Relaxed structures from a DFT study of K on Y's site in YOF (R-3m)

They can include metastable forms and reference structures, such as a clean host or a free molecule. Learned potentials proposed many of the starting structures, and made any amorphous part.

A periodic cell (F44KO44Y43, charge +1, atomic moments summing to 0.9 μB), relaxed in r2SCAN:
132
Lattice="-1.8981 -1.0959 12.5995 -11.3886 2.1917 -6.2998 3.7962 -10.9587 -6.2998" pbc="T T T"
O -7.54 -8.772 -10.558
O -5.488 -7.554 -8.661
O -7.59 -4.361 -8.601
Y -3.791 -8.759 -8.046
Y -5.703 -5.489 -8.02
K -7.604 -8.763 -7.916
F -1.858 -9.88 -6.982
F -3.738 -6.551 -6.934
F -7.585 -6.421 -6.909
F -9.507 -3.245 -6.945
F -9.343 1.087 -5.722
F -3.8 -8.767 -5.64
F 0.018 -8.744 -5.622
F -1.866 -5.466 -5.584
F -9.526 -5.438 -5.583
F -5.637 -5.444 -5.584
F -7.633 -2.155 -5.568
F -7.579 -8.749 -5.428
Y -5.677 -9.832 -4.601
Y -1.902 -9.846 -4.587
Y -7.567 -6.562 -4.574
Y -3.777 -6.569 -4.556
Y 0.002 -6.569 -4.565
Y -5.677 -3.289 -4.558
Y -7.515 0.006 -4.577
Y 1.904 -9.814 -4.549
Y -9.476 -3.281 -4.547
O 1.917 -7.589 -4.069
O -1.886 -7.677 -4.012
O -5.654 -7.646 -4
O -7.595 -4.362 -4.007
O -3.781 -4.38 -3.965
O -5.645 -1.099 -4.025
O -9.537 -0.998 -3.932
O 1.723 -9.737 -2.376
O -1.882 -9.869 -2.308
O -5.649 -9.844 -2.32
O -7.535 -6.556 -2.251
O -3.77 -6.571 -2.273
O 0.003 -6.584 -2.281
O -9.458 -3.284 -2.276
O -5.683 -3.3 -2.298
O -7.51 -0.023 -2.323
O -3.757 -0.002 -2.297
O -1.881 -3.292 -2.246
Y -5.634 -1.099 -1.761
Y -1.874 -1.077 -1.756
Y 0.024 -10.931 -1.747
Y -9.456 -7.657 -1.7
Y -5.651 -7.675 -1.734
Y -1.878 -7.689 -1.746
Y 1.916 -7.67 -1.731
Y -7.557 -4.4 -1.727
Y -3.773 -4.385 -1.73
Y 0.02 -4.417 -1.746
Y -9.3 -1.152 -1.688
F 0.065 -2.17 -0.816
F -7.556 -8.764 -0.697
F -3.764 -8.775 -0.675
F -9.501 -5.452 -0.7
F -1.901 -5.51 -0.654
F -7.548 -2.187 -0.702
F -3.826 -2.217 -0.687
F -9.44 0.933 -0.723
F -0.038 -8.761 -0.633
F -5.555 -5.401 -0.588
F 0.025 -10.939 0.709
F -5.674 -7.654 0.683
F -1.884 -7.669 0.72
F -9.461 -7.624 0.68
F -7.592 -4.363 0.652
F -0.065 -4.328 0.705
F -1.902 -1.289 0.686
F -9.479 -1.175 0.687
F -5.701 -1.103 0.676
F -3.49 -4.222 0.942
Y 0.219 -2.061 1.378
Y -3.78 -8.803 1.733
Y 0.032 -8.786 1.749
Y -1.876 -5.631 1.727
Y -9.47 -5.454 1.727
Y -7.612 -2.191 1.738
Y -3.918 -2.102 1.705
Y -7.527 -8.704 1.758
Y -5.691 -5.474 1.762
Y -11.363 -2.192 1.783
O -3.808 -0.003 2.246
O -5.645 -9.898 2.256
O -1.877 -9.867 2.299
O 1.911 -9.822 2.333
O -3.786 -6.603 2.287
O 0.017 -6.568 2.316
O -7.579 -6.508 2.271
O -9.482 -3.286 2.31
O -5.721 -3.285 2.268
O -11.357 -0.013 2.272
O -7.582 -0.001 2.269
O -1.555 -3.096 2.575
O -0.76 -2.29 3.389
O -3.779 -8.778 4.012
O 0.011 -8.753 4.038
O -5.681 -5.468 4.018
O -1.936 -5.425 3.996
O -3.817 -2.251 3.958
O -11.364 -2.19 4.013
O -7.58 -2.191 3.995
Y -11.319 0.036 4.499
Y -7.566 -0.001 4.545
Y -1.881 -9.864 4.571
Y -3.827 -6.62 4.573
Y 0.017 -6.574 4.565
Y -9.48 -3.292 4.571
Y -5.746 -3.291 4.569
Y -2.143 -3.366 4.86
F -0.003 -4.022 5.4
F 0.023 -11.007 5.641
F -1.885 -7.633 5.601
F -7.609 -4.347 5.64
F -9.429 -1.105 5.578
F -5.656 -1.113 5.604
F -3.882 -4.428 5.694
F -2.006 -1.236 5.702
F 0 -6.399 6.887
F -5.68 -3.293 7.002
F -7.544 -0.016 6.969
F -1.903 -3.386 7.078
Y -5.653 -1.098 8.019
Y -3.8 -4.403 8.112
Y -1.86 -1.047 8.057
O -1.882 -5.498 8.63
O -3.764 -2.197 8.597
O -1.864 -1.072 10.31

A periodic cell (F22KO22Y21, charge +3, atomic moments summing to 0.9 μB), relaxed in r2SCAN with forces of up to 0.38 eV/Å left:
66
Lattice="7.5924 -6.5752 0 -7.5924 -2.1917 6.2998 -1.8981 -7.6711 -6.2998" pbc="T T T"
F 0.17 -8.771 -5.618
F 1.975 -11.947 -5.538
Y 4.083 -12.982 -4.904
Y -1.756 -9.648 -4.835
Y 1.968 -9.872 -4.469
O -1.778 -7.517 -4.318
O 2.023 -7.713 -3.954
O -0.13 -10.839 -3.862
O 3.903 -11.108 -3.806
O 2.916 -14.009 -3.327
O -3.17 -9.664 -3.099
O 0.226 -13.185 -2.275
O 1.998 -9.87 -2.275
O -5.774 -9.799 -2.302
O 3.835 -6.558 -2.19
O 0.191 -6.485 -2.209
O 5.756 -9.907 -2.115
K -1.832 -7.953 -1.677
Y 5.735 -7.647 -1.704
Y 0.135 -4.376 -1.712
Y 0.255 -11.022 -1.604
Y 3.829 -10.857 -1.616
Y 1.938 -7.647 -1.648
Y -3.993 -11.029 -1.48
Y -5.67 -7.76 -1.345
F -3.66 -6.45 -1.34
F -1.852 -11.387 -1.214
F -5.742 -12.066 -0.658
F 0.087 -2.129 -0.739
F 0.184 -8.925 -0.611
F 3.779 -8.765 -0.614
F 1.963 -11.943 -0.503
F -7.6 -8.715 -0.544
F 1.965 -5.352 -0.538
F -3.905 -9.001 -0.45
F -1.945 -13.772 0.44
F 5.722 -7.712 0.639
F -0.209 -4.397 0.632
F -0.063 -11.056 0.743
F -3.368 -4.321 0.741
F -3.703 -11.25 0.77
F 1.977 -7.583 0.787
F -5.633 -7.638 0.864
F -1.825 -7.603 0.853
Y 0.034 -8.766 1.713
Y 3.776 -8.793 1.72
Y -3.716 -8.748 1.847
Y -5.678 -5.494 1.82
Y 1.823 -5.322 1.752
Y -1.835 -12.042 1.921
Y -7.433 -8.755 1.887
Y -1.853 -5.592 1.881
O 3.867 -6.513 1.967
O 1.959 -9.883 2.221
O 0.093 -6.509 2.325
O -1.859 -9.868 2.368
O -7.558 -6.565 2.356
O -3.764 -6.557 2.38
O -1.747 -3.132 2.457
O 0.066 -8.722 3.981
O -5.645 -5.444 4.037
O -1.858 -5.461 4.066
Y 0.125 -6.561 4.523
Y -5.691 -3.255 4.549
Y -3.786 -6.574 4.626
F -1.8 -7.651 5.512

A periodic cell (F22KO22Y21, charge +3, net moment 1 μB), relaxed in HSE06 with forces of up to 0.31 eV/Å left:
66
Lattice="7.5924 -6.5752 0 -7.5924 -2.1917 6.2998 -1.8981 -7.6711 -6.2998" pbc="T T T"
F 0.162 -8.772 -5.706
Y -1.678 -9.685 -4.912
Y 3.786 -13.233 -4.69
Y 1.871 -9.928 -4.41
O -1.861 -7.6 -4.376
O 3.815 -11.14 -3.865
O 1.797 -7.623 -3.917
O -0.084 -10.817 -3.816
O -2.795 -9.939 -2.948
O 0.268 -6.625 -2.471
O -3.918 -6.388 -2.431
O 5.731 -9.837 -2.275
O 0.059 -13.145 -2.23
O 2.032 -9.887 -2.244
Y -5.702 -7.739 -1.76
Y 5.693 -7.647 -1.776
K -1.892 -7.772 -1.69
Y 0.038 -4.396 -1.745
Y 0.232 -11.038 -1.583
Y 3.935 -10.912 -1.586
Y 1.975 -7.736 -1.622
Y -4.051 -11.099 -1.412
F -1.912 -11.545 -0.928
F -7.601 -8.794 -0.767
F 0.047 -2.157 -0.805
F 0.082 -8.935 -0.672
F -1.793 -5.448 -0.668
F -5.766 -12.172 -0.649
F 2.061 -11.981 -0.559
F -3.934 -8.937 -0.591
F 3.801 -8.773 -0.64
F 1.867 -5.463 -0.624
F -1.906 -13.969 0.503
F -5.732 -7.649 0.646
F -0.019 -11.08 0.737
F 5.673 -7.833 0.701
F 1.88 -7.653 0.714
F -0.018 -4.272 0.755
F 3.739 -4.347 0.79
F -3.893 -11.139 0.864
F -1.914 -7.702 0.856
F -3.472 -4.231 0.916
Y -7.621 -8.693 1.572
Y -0.051 -8.793 1.706
Y 3.646 -8.69 1.699
Y -1.874 -5.661 1.704
Y -1.866 -12.06 1.813
Y -3.821 -8.76 1.773
Y -5.712 -5.524 1.775
Y 1.881 -5.41 1.788
O 1.855 -9.881 2.229
O -1.935 -9.893 2.291
O -7.613 -6.595 2.333
O -3.817 -6.608 2.303
O 0.045 -6.561 2.287
O 3.769 -6.59 2.293
O -1.575 -3.086 2.571
O -3.812 -2.27 3.938
O -3.806 -8.792 4.029
O -0.028 -8.741 3.959
O -5.699 -5.492 3.994
O -1.925 -5.465 3.984
Y 0.001 -6.576 4.511
Y -5.731 -3.287 4.454
Y -3.835 -6.614 4.559
F -1.918 -7.68 5.615

A periodic cell (F22KO22Y21, charge +2, net moment 2 μB), relaxed in HSE06:
66
Lattice="7.5924 -6.5752 0 -7.5924 -2.1917 6.2998 -1.8981 -7.6711 -6.2998" pbc="T T T"
F 0.147 -8.788 -5.717
Y -1.672 -9.68 -4.92
Y 3.835 -13.198 -4.685
Y 1.923 -9.917 -4.457
O -1.849 -7.615 -4.33
O 1.929 -7.735 -4.033
O 3.827 -11.112 -3.881
O -0.072 -10.845 -3.853
O -2.661 -9.972 -2.877
O 0.201 -6.486 -2.358
O 1.99 -9.887 -2.271
O 5.716 -9.835 -2.282
O -3.932 -6.497 -2.343
O 0.069 -13.157 -2.227
Y 1.875 -7.667 -1.756
Y 5.669 -7.655 -1.785
Y 3.901 -10.878 -1.654
Y -5.744 -7.804 -1.72
K -1.873 -7.724 -1.662
Y 0.014 -4.441 -1.74
Y 0.234 -11.039 -1.606
Y -4.042 -11.118 -1.434
F -1.899 -11.667 -0.961
F 0.024 -2.134 -0.802
F -5.76 -12.168 -0.651
F 0.052 -8.951 -0.697
F -7.605 -8.813 -0.749
F 3.764 -8.779 -0.661
F 2.077 -11.939 -0.553
F -3.943 -8.95 -0.612
F -1.936 -5.398 -0.615
F 1.91 -5.401 -0.592
F -1.92 -14.011 0.526
F -0.027 -11.067 0.708
F 5.657 -7.84 0.715
F -5.737 -7.646 0.653
F 1.859 -7.624 0.68
F -0.058 -4.276 0.749
F -3.801 -11.175 0.779
F -1.905 -7.702 0.849
F 3.787 -4.362 0.776
F -3.469 -4.181 1.044
Y -0.054 -8.782 1.699
Y 3.608 -8.651 1.661
Y -1.89 -5.67 1.705
Y -1.864 -12.079 1.803
Y -3.818 -8.795 1.754
Y -7.53 -8.733 1.761
Y -5.717 -5.506 1.779
Y 1.889 -5.403 1.779
O 1.83 -9.854 2.227
O -1.929 -9.895 2.285
O -7.599 -6.565 2.31
O -3.829 -6.617 2.287
O 3.789 -6.557 2.312
O 0.048 -6.548 2.296
O -1.497 -3.048 2.629
O -3.813 -2.287 3.912
O -3.82 -8.777 4.016
O -0.046 -8.732 3.956
O -5.698 -5.476 3.994
O -1.937 -5.476 3.976
Y -3.851 -6.615 4.548
Y 0.008 -6.571 4.532
Y -5.754 -3.287 4.46
F -1.918 -7.7 5.624

A periodic cell (F22KO22Y21, charge +1, net moment 1 μB), relaxed in HSE06:
66
Lattice="7.5924 -6.5752 0 -7.5924 -2.1917 6.2998 -1.8981 -7.6711 -6.2998" pbc="T T T"
F -0.429 -8.528 -5.215
Y 3.602 -13.029 -4.875
Y -1.924 -10.064 -4.544
Y 1.917 -9.824 -4.543
O 0.073 -10.988 -4.051
O 1.934 -14.173 -3.964
O 3.776 -10.999 -3.982
O -2.4 -7.412 -3.574
O -3.291 -6.873 -2.774
O -1.883 -10.151 -2.376
O 0.187 -6.482 -2.378
O -0.011 -13.178 -2.255
O 1.943 -9.808 -2.31
O 5.709 -9.817 -2.322
Y 0.037 -10.977 -1.775
Y 5.734 -7.663 -1.788
Y 1.915 -7.628 -1.753
Y -3.812 -10.959 -1.738
Y 3.852 -10.769 -1.708
Y -5.806 -7.803 -1.713
Y -0.016 -4.399 -1.739
K -1.671 -7.832 -1.287
F 2.329 -12.293 -1.122
F -7.547 -8.832 -0.695
F -3.965 -8.782 -0.655
F 3.877 -8.712 -0.673
F 1.918 -5.457 -0.659
F 0.037 -2.209 -0.683
F -1.945 -12.18 -0.619
F -5.89 -11.9 -0.568
F -1.99 -5.338 -0.644
F 0.29 -8.924 -0.523
F 0.131 -11.176 0.534
F 3.775 -4.308 0.575
F -1.893 -14.441 0.736
F -3.773 -10.997 0.681
F -5.784 -7.563 0.678
F 1.976 -7.6 0.746
F 5.821 -7.582 0.729
F -0.007 -4.403 0.721
F -3.952 -4.323 0.664
F -1.888 -7.655 1.034
Y -1.887 -12.066 1.712
Y -3.757 -8.782 1.721
Y 3.771 -8.758 1.737
Y -1.955 -5.484 1.747
Y 0.024 -8.724 1.767
Y -7.456 -8.649 1.769
Y 1.887 -5.486 1.758
Y -5.718 -5.447 1.766
O -5.645 -9.847 2.224
O -1.982 -3.306 2.248
O -1.83 -9.918 2.25
O 1.859 -9.843 2.315
O -3.861 -6.56 2.271
O -7.625 -6.519 2.312
O 0.01 -6.525 2.33
O -3.831 -2.228 3.946
O -3.766 -8.768 3.964
O -0.011 -8.731 4.019
O -5.72 -5.466 3.986
O -1.98 -5.455 4.018
Y -3.867 -6.574 4.49
Y -0.032 -6.535 4.546
Y -5.74 -3.294 4.536
F -1.944 -7.644 5.508

A periodic cell (F22KO22Y21), relaxed in HSE06 with forces of up to 0.36 eV/Å left:
66
Lattice="7.5924 -6.5752 0 -7.5924 -2.1917 6.2998 -1.8981 -7.6711 -6.2998" pbc="T T T"
F -0.401 -8.529 -5.319
Y 3.646 -13.065 -4.824
Y 1.912 -9.835 -4.551
Y -1.959 -9.955 -4.485
O 1.921 -7.684 -4.055
O 3.79 -10.963 -4.044
O 0.05 -10.946 -4.048
O -2.405 -7.41 -3.619
O -3.431 -6.794 -2.703
O 0.019 -13.159 -2.286
O -1.888 -10.155 -2.345
O 1.963 -9.869 -2.316
O 5.704 -9.838 -2.33
O 0.222 -6.467 -2.341
Y 0.042 -10.979 -1.772
Y 3.886 -10.913 -1.79
Y -5.708 -7.774 -1.797
Y 5.718 -7.678 -1.783
Y -3.816 -10.957 -1.738
Y 1.922 -7.674 -1.748
Y 0.001 -4.382 -1.725
K -1.719 -7.791 -1.327
F 2.246 -12.266 -0.982
F -7.522 -8.799 -0.751
F 3.853 -8.772 -0.704
F 0.026 -2.192 -0.708
F -1.922 -12.171 -0.63
F -5.865 -11.909 -0.595
F 0.255 -8.928 -0.562
F -3.979 -8.802 -0.628
F 1.929 -5.433 -0.645
F -1.931 -5.317 -0.608
F 0.106 -11.139 0.57
F 3.779 -4.302 0.596
F -1.869 -14.404 0.676
F -3.776 -10.985 0.667
F -5.786 -7.607 0.73
F 1.94 -7.617 0.701
F 5.759 -7.623 0.659
F -3.913 -4.355 0.682
F 0.002 -4.346 0.743
F -1.902 -7.656 1.022
Y -1.884 -12.059 1.703
Y -3.792 -8.774 1.724
Y 3.762 -8.772 1.701
Y 0.007 -8.727 1.749
Y -1.944 -5.473 1.748
Y 1.88 -5.456 1.738
Y -7.532 -8.666 1.822
Y -5.71 -5.465 1.755
O -1.853 -9.914 2.254
O 1.853 -9.844 2.297
O -3.851 -6.563 2.29
O -7.626 -6.521 2.317
O 0.017 -6.523 2.316
O 3.782 -6.534 2.263
O -1.975 -3.293 2.256
O -3.821 -2.221 3.925
O -3.782 -8.776 3.976
O -0.017 -8.735 4
O -5.703 -5.46 3.986
O -1.958 -5.454 4.019
Y -3.846 -6.577 4.508
Y 0.004 -6.544 4.544
Y -5.735 -3.272 4.529
F -1.933 -7.649 5.51

A periodic cell (F22KO22Y21, charge -1, net moment 1 μB), relaxed in HSE06:
66
Lattice="7.5924 -6.5752 0 -7.5924 -2.1917 6.2998 -1.8981 -7.6711 -6.2998" pbc="T T T"
F -0.049 -8.737 -5.592
Y 3.694 -13.089 -4.562
Y -1.893 -10.006 -4.557
Y 1.913 -9.845 -4.577
O -1.891 -7.687 -4.116
O 1.949 -7.684 -4.052
O 0.058 -10.983 -4.041
O 3.803 -10.92 -4.05
O -1.898 -10.091 -2.399
O -3.971 -6.47 -2.405
O 0.19 -6.47 -2.4
O 0.006 -13.153 -2.298
O -5.708 -9.876 -2.334
O 1.92 -9.857 -2.332
O 5.689 -9.852 -2.319
Y -3.797 -10.953 -1.757
Y 0.014 -10.954 -1.754
Y 3.799 -10.964 -1.759
Y -5.68 -7.669 -1.763
Y 1.895 -7.671 -1.754
Y -0.011 -4.39 -1.759
Y 5.695 -7.676 -1.741
K -1.894 -7.674 -1.531
F -1.888 -12.125 -0.657
F -5.721 -12.042 -0.683
F 1.869 -12.038 -0.665
F -7.57 -8.763 -0.701
F 3.817 -8.752 -0.681
F 1.93 -5.454 -0.658
F -0.009 -2.204 -0.689
F -3.949 -8.838 -0.63
F 0.144 -8.846 -0.634
F -1.901 -5.311 -0.615
F -1.888 -14.336 0.719
F -3.761 -10.981 0.664
F -0.027 -10.962 0.699
F 1.904 -7.653 0.69
F -5.706 -7.624 0.712
F 5.739 -7.644 0.711
F -3.862 -4.375 0.693
F 0.035 -4.402 0.713
F 3.815 -4.376 0.678
F -1.899 -7.668 0.912
Y -1.898 -12.044 1.73
Y -3.771 -8.764 1.733
Y -0.009 -8.758 1.737
Y 3.781 -8.776 1.723
Y -7.474 -8.696 1.742
Y -1.925 -5.5 1.74
Y 1.897 -5.5 1.746
Y -5.71 -5.443 1.74
O -1.943 -3.319 2.249
O -1.896 -9.878 2.31
O 1.876 -9.845 2.301
O -3.836 -6.557 2.307
O 0.014 -6.562 2.318
O 3.766 -6.6 2.259
O -7.598 -6.528 2.27
O -3.79 -8.761 3.999
O -0.006 -8.763 4.014
O -5.706 -5.46 4.008
O -1.91 -5.484 4.006
Y -3.815 -6.573 4.545
Y 0.002 -6.569 4.562
Y -5.701 -3.275 4.558
F -1.91 -7.663 5.595

A periodic cell (F22KO22Y21, charge -2), relaxed in HSE06:
66
Lattice="7.5924 -6.5752 0 -7.5924 -2.1917 6.2998 -1.8981 -7.6711 -6.2998" pbc="T T T"
F 0.061 -8.798 -5.651
Y 1.932 -9.875 -4.574
Y 3.82 -13.167 -4.529
Y -1.89 -9.857 -4.541
O -1.889 -7.686 -4.194
O 0.061 -10.963 -4.033
O 3.833 -10.941 -4.026
O 1.929 -7.706 -4.037
O -1.898 -10.101 -2.371
O -3.998 -6.464 -2.351
O 0.208 -6.456 -2.352
O 0.005 -13.151 -2.294
O -5.722 -9.883 -2.324
O 1.919 -9.873 -2.328
O 5.692 -9.838 -2.304
Y -3.789 -10.956 -1.766
Y 0.003 -10.953 -1.758
Y 3.793 -10.967 -1.754
Y 1.893 -7.674 -1.759
Y -5.689 -7.67 -1.75
Y 5.689 -7.671 -1.742
Y -0.008 -4.388 -1.74
K -1.897 -7.674 -1.59
F -5.679 -12.076 -0.711
F -1.894 -12.099 -0.664
F -7.602 -8.775 -0.697
F 3.78 -8.766 -0.694
F -0.007 -2.168 -0.691
F 1.843 -12.035 -0.628
F -3.953 -8.847 -0.625
F 0.143 -8.849 -0.629
F 1.958 -5.447 -0.633
F -1.899 -5.31 -0.608
F -1.891 -14.223 0.67
F -3.769 -10.985 0.671
F -0.042 -10.958 0.71
F 1.9 -7.652 0.697
F 5.64 -7.695 0.658
F -5.73 -7.646 0.719
F -3.862 -4.38 0.698
F 0.041 -4.37 0.709
F 3.849 -4.387 0.685
F -1.908 -7.658 0.893
Y -1.899 -12.048 1.735
Y -3.804 -8.761 1.731
Y -0.02 -8.753 1.731
Y 3.772 -8.774 1.727
Y -5.729 -5.474 1.746
Y -1.905 -5.475 1.731
Y 1.92 -5.472 1.745
Y -7.603 -8.777 1.769
O -1.913 -9.866 2.305
O 1.862 -9.861 2.296
O -3.832 -6.553 2.307
O 0.024 -6.553 2.303
O 3.779 -6.609 2.276
O -7.619 -6.542 2.29
O -1.946 -3.293 2.256
O -3.796 -8.758 4.001
O -0.009 -8.758 3.998
O -5.704 -5.469 4.017
O -1.896 -5.49 3.993
Y -3.802 -6.574 4.553
Y 0.006 -6.564 4.56
Y -5.704 -3.28 4.559
F -1.892 -7.671 5.593

A periodic cell (F22KO22Y21, charge +4, net moment 2 μB), relaxed in HSE06 with forces of up to 0.24 eV/Å left:
66
Lattice="7.5924 -6.5752 0 -7.5924 -2.1917 6.2998 -1.8981 -7.6711 -6.2998" pbc="T T T"
F 0.197 -8.743 -5.65
F 1.969 -11.99 -5.516
Y 4.12 -12.943 -4.944
Y -1.677 -9.602 -4.917
Y 1.961 -9.904 -4.445
O -1.801 -7.528 -4.315
O -0.143 -10.825 -3.881
O 1.998 -7.74 -3.936
O 3.926 -11.1 -3.822
O 2.831 -13.707 -3.272
O -2.899 -9.852 -3.004
O -5.694 -9.794 -2.373
O 0.204 -13.197 -2.307
O 1.988 -9.905 -2.273
O 3.824 -6.568 -2.193
O 0.209 -6.468 -2.218
O 5.758 -9.902 -2.117
K -1.807 -7.895 -1.651
Y 1.929 -7.66 -1.675
Y 5.729 -7.648 -1.715
Y 0.137 -4.368 -1.724
Y 0.234 -11.038 -1.615
Y 3.838 -10.854 -1.636
Y -4.016 -11.071 -1.408
Y -5.703 -7.764 -1.313
F -1.871 -11.485 -1.174
F -3.605 -6.395 -1.208
F 0.104 -2.1 -0.776
F -5.752 -12.1 -0.656
F 0.216 -8.923 -0.599
F 3.757 -8.777 -0.629
F -7.588 -8.736 -0.595
F 1.919 -11.986 -0.517
F -3.94 -9.011 -0.466
F 1.946 -5.324 -0.535
F -1.92 -13.795 0.425
F -0.24 -4.376 0.643
F -0.075 -11.048 0.745
F 5.707 -7.737 0.68
F -3.731 -11.234 0.795
F 2.041 -7.531 0.838
F -3.322 -4.247 0.808
F -5.672 -7.667 0.865
F -1.852 -7.671 0.871
Y -0.003 -8.79 1.722
Y 3.683 -8.803 1.668
Y 1.763 -5.298 1.738
Y -1.897 -5.677 1.829
Y -5.708 -5.514 1.816
Y -1.832 -12.042 1.924
Y -7.442 -8.756 1.911
Y -3.745 -8.784 1.857
O 3.972 -6.467 2.071
O 1.936 -9.89 2.207
O 0.063 -6.524 2.291
O -1.877 -9.882 2.384
O -7.569 -6.569 2.357
O -3.801 -6.594 2.358
O -1.593 -3.041 2.514
O 0.069 -8.717 3.967
O -5.651 -5.432 4.014
O -1.895 -5.435 4.001
Y 0.113 -6.549 4.48
Y -5.678 -3.243 4.493
Y -3.812 -6.586 4.593
F -1.802 -7.636 5.494

A periodic cell (F22KO22Y21, charge +3, net moment 1 μB), relaxed in HSE06 with forces of up to 0.27 eV/Å left:
66
Lattice="7.5924 -6.5752 0 -7.5924 -2.1917 6.2998 -1.8981 -7.6711 -6.2998" pbc="T T T"
F 0.151 -8.795 -5.723
Y -1.672 -9.69 -4.89
Y 3.808 -13.246 -4.684
Y 1.911 -9.936 -4.436
O -1.833 -7.616 -4.358
O 1.9 -7.732 -4.016
O 3.835 -11.16 -3.84
O -0.066 -10.831 -3.828
O -2.794 -9.928 -2.938
O -3.936 -6.372 -2.429
O 0.13 -6.368 -2.449
O 2.021 -9.872 -2.25
O 5.73 -9.824 -2.253
O 0.08 -13.157 -2.237
Y -5.696 -7.748 -1.771
Y 1.934 -7.68 -1.753
Y 5.68 -7.623 -1.778
K -1.917 -7.709 -1.676
Y 0.242 -11.044 -1.596
Y 3.905 -10.893 -1.568
Y 0.005 -4.32 -1.603
Y -4.044 -11.108 -1.425
F -1.89 -11.582 -1.023
F -7.593 -8.8 -0.764
F 0.029 -2.102 -0.786
F 0.045 -8.93 -0.717
F 3.767 -8.735 -0.67
F -5.761 -12.162 -0.647
F -3.931 -8.959 -0.588
F 1.873 -5.45 -0.619
F -1.861 -5.394 -0.589
F 2.066 -11.961 -0.54
F -1.878 -13.97 0.518
F -5.728 -7.645 0.64
F 5.665 -7.839 0.709
F 1.849 -7.65 0.675
F -3.786 -11.253 0.812
F -0.037 -11.188 0.761
F 3.771 -4.364 0.771
F -0.014 -4.258 0.76
F -1.913 -7.7 0.86
F -3.507 -4.216 0.955
Y -7.541 -8.804 1.573
Y -0.054 -8.777 1.699
Y 3.613 -8.674 1.665
Y -1.895 -5.661 1.728
Y -3.814 -8.791 1.75
Y -5.689 -5.535 1.801
Y 1.896 -5.418 1.785
Y -1.863 -12.1 1.854
O 1.828 -9.881 2.216
O -1.929 -9.913 2.287
O -3.825 -6.618 2.309
O 3.773 -6.589 2.281
O 0.042 -6.545 2.287
O -7.557 -6.728 2.432
O -1.563 -3.081 2.579
O -0.036 -8.721 3.947
O -3.814 -2.27 3.915
O -3.824 -8.779 4.012
O -5.706 -5.463 4.015
O -1.939 -5.478 3.992
Y -5.734 -3.266 4.444
Y 0.009 -6.557 4.516
Y -3.846 -6.608 4.572
F -1.91 -7.688 5.619

A periodic cell (F22KO22Y21, charge +4, net moment 2 μB), relaxed in DD-RSH-CAM with forces of up to 0.28 eV/Å left:
66
Lattice="7.5924 -6.5752 0 -7.5924 -2.1917 6.2998 -1.8981 -7.6711 -6.2998" pbc="T T T"
F 0.195 -8.734 -5.643
F 1.984 -11.96 -5.508
Y 4.11 -12.919 -4.934
Y -1.68 -9.584 -4.907
Y 1.963 -9.888 -4.449
O -1.789 -7.503 -4.335
O -0.132 -10.823 -3.885
O 2.008 -7.734 -3.928
O 3.921 -11.091 -3.806
O 2.827 -13.874 -3.349
O -2.943 -9.829 -3.014
O -5.704 -9.806 -2.376
O 0.221 -13.196 -2.32
O 1.988 -9.905 -2.272
O 3.827 -6.567 -2.182
O 0.234 -6.46 -2.214
O 5.755 -9.901 -2.107
Y 1.936 -7.668 -1.665
Y 5.738 -7.645 -1.703
Y 0.141 -4.362 -1.715
Y 0.242 -11.038 -1.608
Y 3.83 -10.847 -1.631
K -1.815 -7.869 -1.628
Y -4.012 -11.068 -1.4
Y -5.69 -7.754 -1.321
F -3.71 -6.425 -1.338
F -1.865 -11.423 -1.223
F 0.125 -2.113 -0.762
F -5.749 -12.089 -0.656
F 0.211 -8.932 -0.595
F 3.743 -8.785 -0.619
F -7.58 -8.71 -0.592
F 1.914 -11.976 -0.494
F 1.961 -5.306 -0.523
F -3.958 -9.012 -0.449
F -1.97 -13.749 0.411
F 5.734 -7.772 0.652
F -0.224 -4.403 0.652
F -3.723 -11.24 0.793
F -0.089 -11.054 0.75
F 2.007 -7.553 0.825
F -3.304 -4.262 0.796
F -5.665 -7.661 0.868
F -1.852 -7.652 0.9
Y -0.002 -8.789 1.723
Y 3.673 -8.818 1.66
Y 1.756 -5.299 1.734
Y -5.715 -5.521 1.822
Y -1.834 -12.04 1.937
Y -7.424 -8.752 1.912
Y -3.738 -8.777 1.872
Y -1.888 -5.669 1.867
O 3.978 -6.499 1.956
O 1.932 -9.897 2.212
O 0.066 -6.523 2.32
O -1.871 -9.88 2.394
O -7.571 -6.568 2.368
O -3.797 -6.586 2.374
O -1.577 -3.027 2.503
O 0.077 -8.727 3.973
O -5.651 -5.436 4.016
O -1.892 -5.435 4.024
Y 0.121 -6.573 4.501
Y -5.673 -3.25 4.504
Y -3.808 -6.583 4.607
F -1.797 -7.648 5.51
